Calculated properties

DFT-PBEsol run on Zr₃Cu₄Ge₂ (zirconium copper germanide) (P6̄2m) finished: atomic volume = 15.5 Å^3/atom
DFT (r2SCAN) run on LuScTa₂O₈ (lutetium scandium tantalum oxide) (P2) finished: calculated VBM–CBM gap = 4.52 eV
PBE+D3(BJ) run on GeO₂ (P3̄m1) finished: atomic volume = 11.3 Å^3/atom [experiment: GeO2 (P42/mnm): volume 9.22 Å³/atom (diffraction)]
r2SCAN+rVV10 run on NiZnN2Cl2 (Amm2), at 6 GPa finished: calculated VBM–CBM gap = 0.00 eV
PET-OMAD-S (machine-learned potential) run on MoSi2-type Al₂Os, +1.6% (001) biaxial strain finished: atomic volume = 14.1 Å^3/atom
DFT (LDA) run on intermetallic Pd₄AuAgSn₄ (Pm), +4.5% shear, axes [100] and [010] finished: near-Fermi-level density of states (DOS, window half-width ≈ 0.2 eV) = 0.343 states/eV per atom, strain energy E_s = 2.328 meV per atom, τ_shear = 0.961 GPa
DFT-PBE run on Na5AuO2S (P4/mmm) finished: atomic volume = 20.1 Å^3/atom
GFN1-xTB (tight binding) run on GeSi₆ (R3m), +1% (0001) biaxial strain finished: atomic volume = 22.6 Å^3/atom
WC run on Pb₂ZrTiO₆ (lead zirconium titanium oxide) (I4mm) finished: atomic volume = 13.3 Å^3/atom
Stillinger-Weber (force field) run on Hg₂Cd₄SeTe₅ (P3m1), -2.4% (0001) biaxial strain finished: strain energy E_s = 9.841 meV per atom, mean in-plane stress (negative in compression) = -2.012 GPa
DFT (r2SCAN) run on HfW₂VSi₄ (hafnium tungsten vanadium silicide) (Pm) finished: average distance from the V site to its 7 nearest neighbors = 2.592 Å
DFT-PBEsol run on CoCuAg2 (P4/mmm) finished: net magnetization = 0.42 Bohr magnetons per atom
MEAM (force field) run on intermetallic FePd (R3̄m) finished: Debye temperature from elastic wave velocities = 308.5 K
DFT-PBEsol run on B2 GaNi (Pm3̄m) finished: near-Fermi-level density of states (DOS, window half-width ≈ 0.2 eV) = 0.424 states/eV per atom, mean Fermi velocity ⟨v_F⟩ = 7.360 10⁵ m/s
HSE06@PBE run on In3AlP4 (Amm2), +2% uniaxial strain along [010] finished: calculated E_g^dir = 1.532 eV [experiment: In3AlP4 (alloy, P63mc): band gap 2.05 eV (nanostructure, 300 K, cathodoluminescence)]
DFT (r2SCAN) run on SbGaS₂Te (Imm2) finished: unit-cell edge length a = 7.264 Å, cell parameter along the b axis = 8.891 Å, c = 9.607 Å, density = 4.102 g/cc, mean distance to the closest neighbouring atom = 2.441 Å
DFT-PBE run on WSeTe, atomically thin sheet finished: minimum optical phonon frequency ω_min at the Γ point (imaginary modes negative) = 135.8 cm^-1
DFT-PBE run on AgCu2Sn (Fm-3m), +4.5% biaxial strain in the (111) plane, other dimensions held finished: mean distance to the closest neighbouring atom = 2.758 Å, distance from tin to the closest atom in its first coordination shell = 2.751 Å, first-shell Sn bond distance (max.) = 2.879 Å
DFT (LDA) run on WMoS₄ (tungsten molybdenum sulfide), atomically thin sheet finished: calculated VBM–CBM gap = 1.65 eV
DFT-PBEsol run on BaVS₃ (barium vanadium sulfide) (P6₃/mmc) finished: net magnetization = 0.13 Bohr magnetons per atom
DFT-PBEsol run on NiPtO₄ (nickel platinum oxide), atomically thin sheet finished: conduction band minimum below the vacuum level = 6.68 eV
PET-OMat-S+D3(BJ) (machine-learned potential) run on Cd₃HgTe₄ (cadmium mercury telluride) (P4̄3m), +2% (001) biaxial strain finished: strain energy E_s = 2.700 meV per atom, mean in-plane stress (negative in compression) = 0.674 GPa
MACE-MPA-0 (machine-learned potential) run on HgZnOS (P3m1) finished: minimum optical phonon frequency ω_min at the Γ point (imaginary modes negative) = 11.45 cm^-1
PBE0 run on CdZnSe₂ (cadmium zinc selenide) (P3m1) finished: calculated VBM–CBM gap = 2.19 eV [experiment: CdZnSe2 (alloy, F-43m): band gap 2.1 eV (experimental value quoted from Adachi's 2009 compilation)]
MACE-MPA-0 (machine-learned potential) run on Sc₂BaB₂O₇ (R32) finished: formation enthalpy = -3.13 eV atom⁻¹
DFT-PBE run on ZrHf₂C₂N (I4mm) finished: unit-cell edge length a = 3.275 Å, c = 13.91 Å, density = 10.83 g/cc, mean distance to the closest neighbouring atom = 2.294 Å
CHGNet 0.3.0 (machine-learned potential) run on LiSr₃IrO₆ (lithium strontium iridium oxide) (R3̄c), +0.5% (0001) biaxial strain finished: atomic volume = 14.1 Å^3/atom
PBE+D3(BJ) run on TiZrS₂Se₂ (P3̄m1) finished: formation enthalpy = -1.40 eV atom⁻¹
DFT-PBEsol run on In (Im-3m), started as I4/mmm finished: atomic volume = 25.8 Å^3/atom [experiment: In (I4/mmm): volume 25.49 Å³/atom (diffraction)]
DFT-PBEsol run on Mg₄ZrN₄ (magnesium zirconium nitride) (P4̄3m) finished: directional harmonic mean hole mass ⟨1/m_h*⟩⁻¹ = 1.238 m₀
PET-OMat-S+D3(BJ) (machine-learned potential) run on WMo3S6Se2 (P-6m2) (remark: without LO-TO splitting) finished: top zone-centre optical mode = 459 cm^-1
DFT-PBEsol run on intermetallic PtMg₂ (Fm3̄m) finished: minimum optical phonon frequency ω_min at the Γ point (imaginary modes negative) = 202.2 cm^-1